First-principles data

According to r2SCAN+rVV10, ordered Sn0.5Ge0.5Te (R3m) has a mean atomic volume of 29.5 Å3/atom.

At the r2SCAN+rVV10 level, Nd6ErTe8 (Fm-3m) shows a mean atomic volume of 33.4 Å3/atom.

At the r2SCAN+U level, LiV4O5F7 (P1) shows a mean atomic volume of 11.4 Å3/atom.

At the r²SCAN level, LaRh3Ge2 (P63/mmc) shows a mean atomic volume of 17.7 Å3/atom.

According to r2SCAN+rVV10, AlV3O9 (C2/c) has a mean atomic volume of 14.2 Å3/atom.

At the r2SCAN+rVV10 level, In4SnSe8 (R3m) shows a mean atomic volume of 26.9 Å3/atom.

At the r²SCAN level, SmFe4Al8 (I4/mmm) shows a mean atomic volume of 14.8 Å3/atom.

At the r2SCAN+rVV10 level, Hg3SbBr2Cl (Pm) shows a mean atomic volume of 32.5 Å3/atom.

According to r2SCAN+rVV10, Zn4B6O13 (I-43m) has a mean atomic volume of 9.0 Å3/atom. Experiment gives it a volume of 9.10 Å³/atom (diffraction).

At the HSE06 level, Ag3Ga3SiS8 (P-4) shows a mean atomic volume of 22.1 Å3/atom.

According to revTPSS, Ta5Mn3 (P4/mmm) has a mean atomic volume of 14.9 Å3/atom.

According to r²SCAN, Ni5B2 (C2/c) has a mean atomic volume of 9.1 Å3/atom.

According to r²SCAN, MgSnAsP (I212121) has a mean atomic volume of 26.3 Å3/atom.

According to r²SCAN, Sr2IrO5 (Pnma) has a mean atomic volume of 13.5 Å3/atom.

At the r2SCANh level, RaCa3Ti4O12 (P4/mmm) shows a mean atomic volume of 11.8 Å3/atom.

According to r²SCAN, ordered In1.5Ga0.5O3 (Ia-3) has a mean atomic volume of 12.3 Å3/atom.

At the r²SCAN level, HfVAs (Pnma) shows a mean atomic volume of 16.1 Å3/atom.

According to r²SCAN, Ba3MgRe2O9 (P-3m1) has a mean atomic volume of 13.2 Å3/atom.

At the r2SCAN+rVV10 level, BaGa2SiS6 (P1) shows a mean atomic volume of 22.7 Å3/atom.

At the r2SCAN+rVV10 level, ordered CdTe0.8Se0.2 (I-4) shows a mean atomic volume of 33.3 Å3/atom.

According to r2SCAN+U, SnV2O6 (C2/m) has a mean atomic volume of 10.5 Å3/atom.

At the r²SCAN level, InF3 (R-3c) shows a mean atomic volume of 14.8 Å3/atom. In experiments on it, the volume is 15.19 Å³/atom (diffraction).

At the r²SCAN level, Co2NbSn (Fm-3m) shows a mean atomic volume of 14.6 Å3/atom. In the lab, it shows a volume of 14.56 Å³/atom (diffraction).

According to r²SCAN, NaCl-type SnSb has a mean atomic volume of 28.9 Å3/atom. Experimentally, it has a volume of 28.79 Å³/atom (diffraction).

According to r2SCAN+rVV10, Pt8Au (P-3m1) has a mean atomic volume of 15.3 Å3/atom.

According to HSE06, Sr2CdP2 (Cmc2_1) has a mean atomic volume of 27.1 Å3/atom.

According to r2SCAN+rVV10, ErAsSe (Pnma) has a mean atomic volume of 21.4 Å3/atom.

At the r²SCAN level, Fe4Co3Ge (R-3m) shows a mean atomic volume of 11.8 Å3/atom.

According to r2SCAN+rVV10, Ho4MgS7 (Cm) has a mean atomic volume of 21.4 Å3/atom.

According to r2SCAN+D4, Cu2SiSe3 (P3_1) has a mean atomic volume of 20.4 Å3/atom.

According to r²SCAN, Zn2GeS4 (I-42m) has a mean atomic volume of 21.3 Å3/atom.

At the r²SCAN level, SrCa2Zn2 (Cmmm) shows a mean atomic volume of 31.8 Å3/atom.